Calculations on MgCd2Sb6 [F222] with r2SCAN+rVV10 yield a volume of 31 Å³ per atom.
Calculations on Mg2Ti3O8 [P4332] with PBE0 yield a formation energy of -3.1 eV per atom.
With Boltzmann equation in PET-MAD, on a structure that the potential relaxed and DFT didn't, we obtain for KCdSb [Pbca] (temperature: 300) a share of the lattice thermal conductivity that is tunnelling between modes at 300 K by the Boltzmann equation in a learned potential of 20.00 %, a share of the heat-carrying phonons' scattering that is by four-phonon collisions at 300 K by the Boltzmann equation in a learned potential of 7.0 %, a free path beyond which half of the heat is carried at 300 K by the Boltzmann equation in a learned potential of 15.3 nm, a lattice thermal conductivity along a at 300 K by the Boltzmann equation in a learned potential of 0.83 W/(m K), a lattice thermal conductivity along b at 300 K by the Boltzmann equation in a learned potential of 0.88 W/(m K) and a lattice thermal conductivity along c at 300 K by the Boltzmann equation in a learned potential of 0.69 W/(m K). In the lab, KCdSb (P4/nmm) shows a thermal conductivity of 0.82 W/(m K) (polycrystal, 300 K, less the electrons' part).
With r2SCAN meta-GGA, we obtain for an AlCu4S5(121) slab [I-4] a surface energy of 0.6 J/m².
With r2SCAN+U+rVV10, we obtain for V2O5 [C2/m] a bulk modulus of 77 GPa. In the lab, V2O5 (Pmmn) shows a bulk modulus of 50 GPa.
With r2SCAN+rVV10, we obtain for Ge4S5 [Immm] a bulk modulus of 60 GPa.
Calculations on TmBN2 [R-3m] (temperature: 300) with r2SCAN meta-GGA yield a lattice thermal conductivity in its best direction at 300 K by the Boltzmann equation in r2SCAN of 42.72 W/(m K), a mean lattice thermal conductivity with one isotope of each element at 300 K by the Boltzmann equation in r2SCAN of 33.37 W/(m K), a share of the heat-carrying phonons' scattering that is by four-phonon collisions at 300 K by the Boltzmann equation in r2SCAN of 7.4 %, a free path beyond which half of the heat is carried at 300 K by the Boltzmann equation in r2SCAN of 180.9 nm, a lattice thermal conductivity along a at 300 K by the Boltzmann equation in r2SCAN of 28.53 W/(m K) and a lattice thermal conductivity along b at 300 K by the Boltzmann equation in r2SCAN of 28.53 W/(m K).
With HSE06 with spin-orbit coupling where it matters, averaged at 300 K, over all directions, we obtain for Be2N3H3B2F4 [R3] a mean hole mass in HSE06 of 0.96 mₑ.
With r2SCAN meta-GGA, we obtain for Ag2Se [I4132] a magnetic moment of 0.0 μB per atom.
With HSE06, on the structure from r2SCAN, of the electrons alone, at long wavelengths, we obtain for TaAgO3 [R-3c] a birefringence in HSE06 of 0.007 and a refractive index in HSE06 of 2.306.
Calculations on Sn(C2H6)(HF)2F2·2H2O [P1] with r2SCAN+rVV10 yield a bulk modulus of 11 GPa.
With r2SCAN meta-GGA, we obtain for a ZnRaCl2F2(100) slab [Cmc2_1] a surface energy of 0.2 J/m².
Calculations on Ta6O5N2 [I4/mmm] with r2SCAN meta-GGA yield a formation energy of -1.9 eV per atom.
With r2SCAN+rVV10, we obtain for AgAuSiSe3 [P21/c] a volume of 26 Å³ per atom.
With r2SCAN meta-GGA, we obtain for rock-salt RbF a computed least direct gap of 6.48 eV. As measured, it has a band gap of 10.3 eV (rock salt, mostly low-temperature values).
With HSE06 hybrid DFT, we obtain for Al2CaO4 [Fd-3m] a computed band gap of 6.0 eV.
Calculations on the (2-10) surface of TeSe5 [P1] with r2SCAN+rVV10 yield a surface energy of 0.2 J/m².
Calculations on Nb4Hf4AgBa4Rb3O24 [P-43m] (temperature: 300) with r2SCAN meta-GGA yield a lattice thermal conductivity in its best direction at 300 K by the Boltzmann equation in r2SCAN of 3.77 W/(m K), a mean lattice thermal conductivity with one isotope of each element at 300 K by the Boltzmann equation in r2SCAN of 3.79 W/(m K), a share of the heat-carrying phonons' scattering that is by four-phonon collisions at 300 K by the Boltzmann equation in r2SCAN of 13.6 %, a free path beyond which half of the heat is carried at 300 K by the Boltzmann equation in r2SCAN of 7.4 nm, a lattice thermal conductivity along a at 300 K by the Boltzmann equation in r2SCAN of 3.77 W/(m K) and a lattice thermal conductivity along b at 300 K by the Boltzmann equation in r2SCAN of 3.77 W/(m K).
With HSE06 hybrid DFT, we obtain for MgYLaSiO6 [P2_1] a formation energy of -3.3 eV per atom.
Calculations on BeCu2O3 [Pmmn] with r2SCAN+U+rVV10 yield a bulk modulus of 123 GPa.
With r2SCAN meta-GGA, we obtain for Sc6As5Se [C2/m] a volume of 20 Å³ per atom.
Calculations on orthorhombic CdP2 with HSEsol yield a volume of 23 Å³ per atom. Experiment gives it a volume of 23.07 Å³/atom (diffraction).
Calculations on AlSb [Cm] (carriers: holes, per-atom: 0.1) with r2SCAN meta-GGA yield a superconducting temperature with 0.1 holes per atom in r2SCAN of 4.4 K, a superconducting temperature by anisotropic theory with 0.1 holes per atom in r2SCAN of 4.7 K, an electron-phonon coupling λ with 0.1 holes per atom in r2SCAN of 0.75 and a logarithmic mean energy of the phonons that couple with 0.1 holes per atom in r2SCAN of 10.5 meV.
With r2SCAN meta-GGA, we obtain for Nb4Cu2O11 [Cc] a magnetic moment of 0.0 μB per atom.
Calculations on GaLiAs [P-3m1] with r2SCAN meta-GGA yield a formation energy of -0.6 eV per atom.
Calculations on Ni3Dy2P3O [P4/nmm] with Meep, on r2SCAN yield a wire-grid extinction ratio at 193 nm of 38.6 dB and a wire-grid transmittance at 193 nm of 27 %.
With r2SCAN meta-GGA, we obtain for the (001) surface of Na4ScAs [I4/mmm] a surface energy of 0.2 J/m².
With r2SCAN+rVV10, we obtain for W3TaIn2O12 [Pn-3m] a magnetic moment of 0.0 μB per atom.
Calculations on SnCaSrSiO4I2 [P-1] with r2SCAN meta-GGA yield a volume of 23 Å³ per atom.
Calculations on Mo3Te3I [R-3] with r2SCAN meta-GGA yield a formation energy of -0.3 eV per atom.
With anisotropic Eliashberg theory in r2SCAN, we obtain for Zr8N7 [Fm-3m] a superconducting temperature by anisotropic Eliashberg theory in r2SCAN of 9.2 K.
Calculations on Mn3FeGe2 [Ibam] with r2SCAN meta-GGA yield a ratio of the second-greatest to the greatest of the three principal plasma energies of 0.95, a share of sunlight that a flat surface absorbs of 43 %, a transmittance of daylight through a film 10 nm thick of 25 %, a plasmonic quality −ε1/ε2 at 555 nm of 0.15, a reflectance at 555 nm of 54 % and a contrast of the reflectance between polarisations at 555 nm of 6 points.